DFT results

| compound | space group | case | theory | remark | theoretical bandgap [eV] | experiment |
|---|---|---|---|---|---|---|
| Lu2O2S | P-3m1 | - | r2SCAN+rVV10 | - | 3.5 | optical gap = 4.48 eV (at an unstated temperature, by diffuse reflectance, on a powder) |
| Ba2 O3 Ru1 | Immm | - | HSE06 hybrid DFT | - | 1.6 | - |
| As1 Lu1 Se1 | Pnma | - | HSE06 hybrid DFT | - | 0.0 | - |
| CsAuSiS3 | C2/m | - | r2SCAN+rVV10 | - | 2.2 | - |
| Ag7CoCr8Zr8S32 | Fmm2 | - | HSE06 hybrid DFT | - | 0.7 | - |
| As1 Cu1 Ga2 Se2 | I-4m2 | - | HSE06 hybrid DFT | - | 0.9 | - |
| Ag1 Rh1 S2 | P2₁/m | start: r²SCAN | GW (G0W0 from r2SCAN) | - | 1.3 | - |
| SrIn2O4 | Pnma | - | r2SCAN meta-GGA | - | 2.6 | band gap = 3.6 eV (tunnel structure) |
| terbium(III) telluride | Fddd | - | HSE06 hybrid DFT | 4f levels left out | 1.1 | - |
| Ca1 Li1 P1 | Pnma | - | HSE06 hybrid DFT | - | 2.0 | - |
| In1 Nb5 | C2/m | - | r2SCAN meta-GGA | - | 0.0 | - |
| Hf1 O4 Zn2 | C2/m | - | r2SCANh | - | 4.2 | - |